Computed values

Task: estimate the r²SCAN+rVV10 result for tetragonal Ge1 Li3 Rh3 Sn2 Ti1 Zr2 (P4/nmm, no. 129).
Answer: E_f -0.53 eV/atom

Task: estimate the r2SCAN meta-GGA result for trigonal Cu6CdZn5 intermetallic (P-3m1, no. 164).
Answer: E_f -0.06 eV/atom

Task: estimate the r²SCAN+rVV10 result for triclinic Al2 Ca3 Ga1 Ge3 K1 O14 (P1, no. 1).
Answer: E_f -2.65 eV/atom

Task: estimate the r2SCAN meta-GGA result for monoclinic B4 Mg1 N2 Sc2 Ti1 (P2/m, no. 10).
Answer: E_f -1.20 eV/atom

Q: What does r2SCAN meta-GGA give for hexagonal Ca2Rh3In intermetallic (P63/mmc, no. 194)?
A: The E_f is -0.51 eV/atom.

Q: What does r²SCAN+U give for Sr6YFe(BO3)6 (R-3)?
A: The E_f is -3.10 eV/atom.

Q: What does r²SCAN+rVV10 give for triclinic Na4 O18 P6 Sn1 (P1, no. 1)?
A: The E_f is -2.32 eV/atom.

Task: estimate the HSE06 hybrid DFT result for cubic magnesium zirconium sulfide (Mg6ZrS8) (Fm-3m, no. 225).
Answer: E_f -1.60 eV/atom

Q: What does r2SCAN meta-GGA give for tetragonal Mo10Re3Al intermetallic (P4/mmm, no. 123)?
A: The E_f is -0.04 eV/atom.

Q: What does r2SCAN meta-GGA give for trigonal HfNb5Mo6 intermetallic (P-3m1, no. 164)?
A: The E_f is -0.10 eV/atom.

Task: estimate the r²SCAN+U result for orthorhombic Fe4 O9 Sb2 (Pbam, no. 55).
Answer: E_f -1.62 eV/atom

Q: What does r2SCAN meta-GGA give for orthorhombic lithium bismuth oxide (LiBiO2) (Iba2, no. 45)?
A: The E_f is -1.59 eV/atom.

Q: What does r2SCAN meta-GGA give for tetragonal zinc scandium titanium nitride (ZnSc8Ti9N18) (P4/mmm, no. 123)?
A: The E_f is -1.90 eV/atom.

Q: What does r2SCAN meta-GGA give for cubic titanium aluminum oxide (Ti3AlO) (Pm-3m, no. 221)?
A: The E_f is -1.30 eV/atom.

Q: What does revTPSS give for trigonal VWMo intermetallic (P3m1, no. 156)?
A: The E_f is -0.10 eV/atom.

Task: estimate the r2SCAN meta-GGA result for ZnSeS (P213).
Answer: E_f -0.46 eV/atom

Task: estimate the r2SCAN meta-GGA result for rhombohedral neptunium oxide (NpO3) (R-3c, no. 167).
Answer: E_f -2.94 eV/atom

Q: What does HSE06 hybrid DFT give for Zn2SiS2 (Imm2)?
A: The E_f is -0.65 eV/atom.

Task: estimate the DFT (PBEsol) result for tetragonal palladium bismuth telluride (Pd3Bi5Te) (I4mm, no. 107).
Answer: E_f -0.20 eV/atom

Task: estimate the r2SCAN meta-GGA result for monoclinic As10 Be9 Cu1 Lu1 Mn4 (Cm, no. 8).
Answer: E_f -0.35 eV/atom

Task: estimate the r²SCAN+rVV10 result for monoclinic ordered ZnSnSb1.5As0.5 (C2, no. 5).
Answer: E_f -0.11 eV/atom

Q: What does r2SCAN meta-GGA give for orthorhombic Ag (Cmcm, no. 63)?
A: The E_f is 0.03 eV/atom.

Q: What does revTPSS give for Ca5YPbCBiO (Pmmm)?
A: The E_f is -1.09 eV/atom.

Q: What does r2SCAN meta-GGA give for tetragonal uranium nickel silicide (UNi2Si2) (I4/mmm, no. 139)?
A: The E_f is -0.70 eV/atom.

Task: estimate the HSE06 hybrid DFT result for orthorhombic B1 Cu1 S2 (Pna21, no. 33).
Answer: E_f -0.46 eV/atom

Task: estimate the r2SCAN meta-GGA result for MnFe2GeN (I4/mcm).
Answer: E_f -0.17 eV/atom

Q: What does r2SCAN meta-GGA give for orthorhombic As1 B1 Si1 (Imm2, no. 44)?
A: The E_f is 0.00 eV/atom.

Q: What does HSE06 hybrid DFT give for Li2Ra2(SO4)3 (P213)?
A: The E_f is -2.10 eV/atom.

Task: estimate the r²SCAN+rVV10 result for monoclinic Cu2 Hg1 Se1 Si1 Te3 (Cm, no. 8).
Answer: E_f -0.17 eV/atom

Task: estimate the r2SCAN meta-GGA result for trigonal Ga1 Ge4 Ni11 O24 Si2 (P-3m1, no. 164).
Answer: E_f -1.64 eV/atom

In the lab, NbSn0.3333 (alloy, Pm-3n) shows a formation enthalpy of -21.59 kJ/mol (298 K, Knudsen effusion mass spectrometry at high temperature).
Q: What does r2SCAN meta-GGA give for A15 Nb3Sn (Pm-3n)?
A: The E_f is -0.23 eV/atom.

Q: What does r²SCAN+rVV10 give for Sn20Te9S30Cl20 (P1)?
A: The E_f is -0.64 eV/atom.